DFT results

At the DFT-PBEsol level, the (110) surface of Co4PdNi [Amm2] (6.4 Å film) shows a mean distance to the nearest neighbour of 2.358 Å, a distance between the film's outermost nuclei of 5.458 Å and a shortest distance between two atoms of 2.279 Å. At the DFT-PBEsol level, Ti6N2O [P-31m] (remark: without LO-TO splitting) shows a highest zone-center phonon of 589 cm-1. At the hybrid DFT (HSE06) level, the (010) surface plane of ordered AgTe₀.₅SSe₀.₅ [Cmc2₁] (4.2 Å film) shows a theoretical smallest direct gap of 2.494 eV. At the DFT-PBEsol level, Sc5GeS4 [I4/m] shows an elastic constant C33 of 255.3 GPa, an elastic constant C44 of 42.67 GPa, a Poisson's ratio (Hill average) of 0.247, a longitudinal speed of sound in a polycrystal of 6.804 km/s, a transverse speed of sound in a polycrystal of 3.946 km/s and an elastic Debye temperature of 500.3 K. At the DFT-PBEsol level, a (10-10) film of CaSn₂ (about 12 Å thick, with Ge for the outermost Sn) shows a mean distance to the nearest neighbour of 2.879 Å, a height between the outermost atoms of 10.57 Å and a distance from a replaced site to the nearest atom of the rest of the film of 2.588 Å. According to DFT-PBEsol, Fe substituting for V in A15 V3Pt [Pm-3n] (1 in 24) has a density of states within about 0.4 eV of the Fermi level of 1.214 states/eV per atom, a spin polarisation near the Fermi level of -1.70 %, a net spin moment of the cell of 1.807 μB and a largest spin moment on one atom of 1.507 μB. According to DFT-PBEsol, Bi at the In position in orthorhombic InS [Pnnm] (12.5% Bi) has a lattice constant a of 3.953 Å, a lattice constant b of 11.58 Å, a lattice constant c of 3.931 Å, a mean distance from the doped site to its 4 nearest neighbours of 2.805 Å and a change in volume per atom of -2.444 %. At the DFT-PBEsol level, Ge at the Si position in TaMn₂Si [Fm-3m] (1 in 8) shows a substitution energy of 0.82 eV. At the revPBE0 level, Sn at the Pb position (next to 2 S and 4 Se) in ordered PbS₀.₅Se₀.₅ [Cmmm] (12.5% Sn) shows a theoretical widest gap near the Fermi level of 1.176 eV and a theoretical gap between filled and empty levels of 1.176 eV. Experiment gives undoped PbS0.5Se0.5 (alloy, Fm-3m) a band gap of 0.33 eV (300 K). At the DFT (r2SCAN) level, Ta₇PbW₈ [C2/m] (far pair) (remark: doubtful) shows an interaction energy of the pair (negative for attraction) of -0.170 eV. According to DFT (r2SCAN), SrCaNI [P63mc] has a lattice constant a of 3.906 Å and a lattice constant c of 15.03 Å. At the DFT (r2SCAN) level, Cu at the Au position in α-TiAu (1 in 16) shows a substitution energy of 0.73 eV. At the DFT-PBEsol level, the (010) surface plane of ordered MgPbSe₁.₅Te₀.₅ [P1] (8.3 Å film) shows an ionization potential of 4.89 eV. According to HISS, F at the O position (site 2 of 2) in Ba₂CaRuO₆ [I4/m] (1 in 18) (remark: not the ground state) has a net spin moment of the cell of 7 μB and a largest spin moment on one atom of 1.779 μB. According to r²SCAN-L, Co at the vanadium position in scheelite-type YVO₄ (1 in 4) has a theoretical widest gap near the Fermi level of 0.631 eV and a theoretical gap between filled and empty levels of 0.631 eV. In the lab, YVO4 (I41/amd) shows an optical gap of 3.78 eV (at an unstated temperature, by optical absorption, on a single crystal). According to SevenNet-l3i5 (machine-learned potential), Mg₃In₂Ga [Cmmm] has a volume of 22.2 Å³/atom.